Simulation summary

formula; symmetry; system; observed; method; remark; result
MoRh₂Zn; P4/mmm; -; -; PBEsol; -; "elastic stiffness coefficient c13 187.2 GPa; elastic stiffness coefficient c33 303.9 GPa; elastic stiffness coefficient c44 149.1 GPa; Voigt-Reuss-Hill Poisson ratio ν_VRH 0.289; vL (polycrystal) 5.956 km/s; polycrystalline transverse sound velocity 3.243 km/s"
SiN2; Pa-3; -; -; r2SCAN; -; "Hill-averaged shear modulus GH 369.4 GPa; aggregate Young's modulus Y (VRH) 820.4 GPa; elastic stiffness coefficient c11 774.1 GPa; elastic stiffness coefficient c12 139.7 GPa; elastic stiffness coefficient c44 408.9 GPa"
CsMgN₃O₆; R3; -; -; HSE06; -; computed VBM–CBM gap 4.80 eV
GaNTi₂ MAX phase; -; -; -; PBEsol; -; ΔHf -1.35 eV per atom
AuFRaS; P4/nmm; -; -; PET-MAD-S 1.6 (machine-learned potential); without LO-TO splitting; top zone-centre optical mode 257 1/cm
AlBIn₂Sb₄; P4̄2m; -; -; HSE06; doubtful: it includes the strain energy of another functional's geometry; ΔHf 0.05 eV per atom
Sr2CuZn; R3m; +1.2% uniaxial strain along [11-20]; -; PBEsol; -; average volume per atom 31.5 Å^3/atom
Ag₂O₅Sc₂Se₂Sr₃; I4/mmm; -; -; MACE-MPA-0 (machine-learned potential); without LO-TO splitting; top zone-centre optical mode 702 1/cm
AsClTe; P3m1; -; -; LDA; -; "hole effective mass (harmonic mean over directions) 0.739 m_0; Hill-averaged shear modulus GH 21.86 GPa; aggregate Young's modulus Y (VRH) 54.67 GPa; elastic stiffness coefficient c11 89.11 GPa; elastic stiffness coefficient c12 22.60 GPa"
Al₃AsPSb; Cm; pressure: 1 GPa; -; r2SCAN; -; "longest As–X distance (X = first-shell neighbor) 2.465 Å; ΔV/V0 -1.334 %"
Cd₂S₂Se₃Zn₃; R3m; (112̄0)-plane biaxial strain: +2%, cell clamped out of plane; -; PET-OMAD-S (machine-learned potential); -; lowest ω_opt(Γ) (< 0 if imaginary) 31.54 1/cm
BeZnGe2As4; I-42m; -; -; PET-OMat-S (machine-learned potential); -; "Hill-averaged shear modulus GH 42.73 GPa; aggregate Young's modulus Y (VRH) 104.5 GPa; elastic stiffness coefficient c11 106.3 GPa; elastic stiffness coefficient c12 40.35 GPa; elastic stiffness coefficient c13 43.96 GPa; elastic stiffness coefficient c33 96.45 GPa"
Ba2LaRuO6; R-3; -; Ba2LaRuO6 (P-1): ordered moment = 1.96 μB (powder, for Ru, neutron diffraction); LDA; not the ground state; largest local spin magnetic moment μ_spin 1.837 Bohr magnetons
Zr2Nb2Cu; I4/mmm; -; -; BLYP; -; average volume per atom 19.7 Å^3/atom
Ga₂LiPd; Fm3̄m; -; -; LDA; -; "electronic density of states near the Fermi level (within about 0.2 eV) 0.224 states/eV per atom; avg. Fermi velocity vF 10.80 10⁵ m/s"
Al₆CoNi₃Ti₂; I4mm; -; -; PBEsol+SOC; -; electronic density of states near the Fermi level (within about 0.4 eV) 0.643 states/eV per atom
AlF₄Ga₃O₄; P6̄m2; -; -; SevenNet-0 (machine-learned potential); -; average volume per atom 11.8 Å^3/atom
Al₂GaInN₄; I4̄; -; -; CHGNet 0.3.0 (machine-learned potential); -; average volume per atom 12.1 Å^3/atom
O₅PTa; P4/nmm; -; -; HSE06; -; ΔHf -2.73 eV per atom
Ge₂P₃SbZn₂; C2; -; -; HSE06; -; lowest ω_opt(Γ) (< 0 if imaginary) 81.70 1/cm
AuCu₃Zn₄; P4/mmm; -; -; PBEsol; -; bulk modulus K 138 GPa
BiInS₃; P2₁/m; -; -; LDA; doubtful: it includes the strain energy of another functional's geometry; ΔHf -0.55 eV per atom
Ga₃InP₂Sb₂; Amm2; -; -; SevenNet-0 (machine-learned potential); -; lowest ω_opt(Γ) (< 0 if imaginary) 46.96 1/cm
KAlSi; P63/mmc; -; -; PBEsol; -; lowest ω_opt(Γ) (< 0 if imaginary) 67.72 1/cm